Computed values

compound & symmetry & case & method & remark & calculated E_gap [eV] & experimental value \\
\hline
BaSnRu2O6 & Imm2 & - & DFT-PBE & - & 0.00 & - \\
cubic strontium zirconate & - & - & rev-vdW-DF2 & - & 3.26 & - \\
Ga8Se7S & Cm, monoclinic & strained +2.25% in shear between [100] and [010] & PBE+D3 & - & 0.82 & - \\
indium gallium aluminum antimonide (In3GaAl2Sb6) & P-4m2, tetragonal & - & PW91 & - & 0.26 & - \\
Bi4PO4Cl & C2/m & -2% biaxial strain in the (001) plane & HSE06@PBE & - & 0.88 & - \\
rock-salt TlCl & Fm-3m & - & vdW-DF-C09 & - & 2.23 & TlCl (cubic, Pm-3m): band gap = 3.2 eV \\
Mn-Fe-Au compound MnFe2Au & Pmm2, orthorhombic & - & DFT (LDA) & not the ground state & 0.00 & - \\
VCr3B3C & Amm2, orthorhombic & (001) in-plane biaxial strain of +1.6% & DFT-PBEsol & - & 0.00 & - \\
sodium thallium zinc bromide (NaTlZn2Br6) & Pmm2, orthorhombic & under 5 GPa pressure & DFT-PBE & - & 2.33 & - \\
titanium tin sulfide (TiSnS4) & P-6m2, hexagonal & - & r²SCAN+D3(BJ) & - & 0.18 & - \\
SnGeO4 & Cmmm, orthorhombic & +3% axial strain in the [001] direction & GW (G0W0@PBE) & - & 2.26 & - \\
scandium bismuth oxide (ScBiO3) & R32, rhombohedral & - & DFT-PBEsol & - & 2.14 & - \\
WCO & C2/m, monoclinic & - & DFT-PBE & - & 0.00 & - \\
scandium bismuth aluminum oxide (ScBi2AlO6) & R3, rhombohedral & (0001) in-plane biaxial strain of +3% & DFT-HSE06 & - & 4.19 & - \\
L12 Pd3Sn & - & uniaxial strain ∥ [111]: +1%, transverse dimensions constant & DFT-HSE06 & - & 0.00 & - \\
MgZnSiO4 & I2_12_12_1, orthorhombic & - & HSE06@PBE & - & 5.31 & - \\
MgAlPO5 & P2_1/c, monoclinic & strained +1.12% in shear between [010] and [001] & DFT-HSE06 & - & 6.97 & - \\
copper tantalum sulfide (CuTaS3) & Pnma, orthorhombic & (001) in-plane biaxial strain of +1% & DFT-PBEsol & - & 0.40 & CuTaS3 (Pnma): optical gap = 1.0 eV (roughly, at an unstated temperature, by diffuse reflectance, on a powder) \\
KZnSb & P63mc & on the lattice of KSnSb & DFT-PBEsol & - & 0.00 & - \\
tungsten disulfide & P2_1/c, monoclinic & -1% axial strain in the [001] direction & AM05 & - & 0.00 & unstrained WS2 (layer-type, P63/mmc): band gap = 1.35 eV \\
Al5P4Sb & I-4, tetragonal & - & TPSS & - & 1.48 & - \\
ZnCdSn2O6 & R3 & +3.6% uniaxial strain along [0001] & DFT-PBE & - & 1.09 & - \\
WSnS3Te & P-6m2, hexagonal & - & optB88-vdW & - & 0.00 & - \\
Cd2AsBr & P-6m2 & - & DFT-PBEsol & - & 0.00 & - \\